DFT results

Formula	Space group	System	Functional	Remark	Calculated smallest direct gap [eV]	experiment
rock-salt GeS	Fm-3m	-	HSE	doubtful: the k-points may have missed a band edge, or a crossing of bands	0.292	GeS (Pnma): smallest direct gap = 1.6 eV (single crystal, room-temperature absorption)
K2TaNbO6	Amm2	-	HSE	-	3.209	-
orthorhombic LaScO3	Pnma	+2% biaxial strain in the (001) plane	HSEsol	-	5.880	unstrained LaScO3 (Pnma): band gap = 6.0 eV (onset of optical conductivity)
Hf$_3$Si$_3$N$_8$	R-3m, No. 166	-	HSE	-	3.003	-
ordered In$_{0.75}$Ga$_{0.25}$Se	P3m1, No. 156	+1% biaxial strain parallel to (0001)	HSE06@PBE	-	0.732	-
GaAlSb2	P3m1	-	DFT-LDA	-	0.281	-
ScYGaN$_3$	P3m1, No. 156	-	GGA-PBEsol	-	1.718	-
SiC$_3$	P-4m2, No. 115	-	GW (G₀W₀@PBE)	-	2.740	-
AlBNP	P-6m2, No. 187	-	HSE06@PBE	-	1.495	-
cubic perovskite calcium stannate	-	fixed PbSnO$_3$ cell	GGA-PBE	-	1.841	-
ordered Sn$_2$Ge$_{0.5}$Si$_{0.5}$O$_4$	P3m1, No. 156	-	HSE06@PBE	-	2.209	-
t-zirconia	-	-	DFT-LDA	-	4.068	ZrO2 (tetragonal, P42/nmc): smallest direct gap = 5.87 eV (film, nanostructure, 5 nm layers in Al2O3 nanolaminate, Al2O3 absorption subtracted, optical transmission and reflection)